First-principles data

Formula  Symmetry  Method  Mean atomic volume [Å^3/atom]  experimental value
D024 HfPd₃  P6₃/mmc  r2SCAN meta-GGA  15.8  volume 15.57 Å³/atom (diffraction)
scheelite-type F₄LiLu  -  r²SCAN+D3  11.3  -
rhombohedral Br₃Cr  -  DFT (PBEsol)  27.1  volume 25.74 Å³/atom (diffraction)
rhombohedral AgBiP₂Se₆  R3̄  r2SCAN meta-GGA  27.2  volume 25.30 Å³/atom (293 K, diffraction)
β-alumina (Al₁₁NaO₁₇)  -  r²SCAN+rVV10  10.5  volume 10.53 Å³/atom (diffraction)
magnesite (CMgO₃)  R3̄c  vdW-DF-cx  9.4  volume 9.32 Å³/atom (diffraction)
orthorhombic CrO₃Sm  Pnma  vdW-DF-cx  11.1  CrO3Sm (Pm-3m): volume 11.50 Å³/atom (diffraction)
half-Heusler HoNiSb  -  HSE06+D3  19.6  volume 20.46 Å³/atom (diffraction)